Computed values

Compound, Symmetry, experiment, Theory, Result
S3SnTi, "P2_1/m, no. 11", -, r2SCAN+rVV10, spectral position of the reflectivity minimum 510 nm; reflectance R(λ_dip) 28 %
BaCa2RhIn, P4/mmm, -, DFT-r2SCAN, site-projected magnetic moment of Ba 0.17 μ_B; site-projected magnetic moment of Ca 0.03 μ_B; site-projected magnetic moment of Rh 0.12 μ_B
K2S6Tb2Zr, "C2/m, no. 12", -, r2SCAN+rVV10, E_f -2.1 eV atom⁻¹
Cu2ErGaO7Sr2, "Ima2, no. 46", -, r2SCAN+U, per-atom electron population of the occupied Er(5d) states 1.2; centre of gravity of the occupied Er 5d states with respect to the top of the valence band -3.51 eV; per-atom electron population of the occupied Cu(3d) states 9.2; centre of gravity of the occupied Cu 3d states with respect to the top of the valence band -3.77 eV; per-atom electron population of the occupied Ga(4s) states 0.5; centre of gravity of the occupied Ga 4s states with respect to the top of the valence band -5.62 eV
C4Hf8N3, "C2/m, no. 12", -, DFT-r2SCAN, bulk modulus K 239 GPa
CuMg4Pt2, "R-3m, no. 166", -, DFT-r2SCAN, PDOS(EF) of platinum 5d orbitals per eV per atom of Pt 0.15; PDOS(EF) of copper 3d orbitals per eV per atom of Cu 0.050
Ba2InO6Zr, "P4/mmm, no. 123", -, DFT-r2SCAN, magnetization M 0.1 μ_B/atom
Au2Bi2Sr, "I4/mmm, no. 139", -, r2SCAN+rVV10, Fermi-level density of states 0.36 per eV per atom
K3La2S6Y, "C2/m, no. 12", -, r2SCAN+rVV10, Bader partial charge averaged over K sites 0.81 e; Bader partial charge averaged over La sites 1.92 e; Bader partial charge averaged over Y sites 2.04 e; Bader partial charge averaged over S sites -1.38 e
MnNbNi14, "P4/mmm, no. 123", -, DFT-r2SCAN, Vzz at the Nb nucleus -2.32 ×10²¹ V/m²; niobium electric field gradient (EFG) asymmetry parameter 0.00; Nb NQCC (absolute value) 18.0 MHz; maximum niobium nuclear quadrupole resonance (NQR) frequency 2.99 MHz; Vzz at the Mn nucleus -0.72 ×10²¹ V/m²; manganese electric field gradient (EFG) asymmetry parameter 0.00
AuMgPdZr, "F-43m, no. 216", -, DFT-r2SCAN, lightness (L*) 72; CIELAB red-green coordinate a* 1; CIE b* 5; chroma C* 5
Ag2Au2Zn3, "C2/m, no. 12", -, DFT-r2SCAN, rigidity modulus 27.2 GPa; tensile modulus 75.4 GPa; ν 0.39; density 12 g cm⁻³; bulk modulus of elasticity 111 GPa; universal anisotropy factor AU 1.7
CoGaMg, "Imma, no. 74", -, DFT-r2SCAN, shortest Co–Co distance 2.48 angstrom; NN Co–Ga separation 2.48 angstrom; NN Mg–Co separation 2.82 angstrom
LaMnN2, "P1, no. 1", -, DFT-r2SCAN, mean Bader atomic volume of lanthanum 20.0 Å^3; mean Bader atomic volume of manganese 10.7 Å^3; mean Bader atomic volume of nitrogen 14.4 Å^3
PdPtCu2, Cmmm, -, DFT-r2SCAN, "intraband plasma frequency 6.24 eV; rms band velocity at the Fermi level 5.84 ×10⁵ m/s; resistivity–mean free path product (ρλ) 8.54 ×10⁻¹⁶ Ω m²; ωp,min 5.71 eV; ħω_p (max) 6.98 eV; ρλ product along the best axis 6.31 ×10⁻¹⁶ Ω m²"
CdSe, "P6_3mc, no. 186", "CdSe (wurtzite, P63mc): bulk modulus 53 GPa", r2SCAN+rVV10, bulk modulus K 54 GPa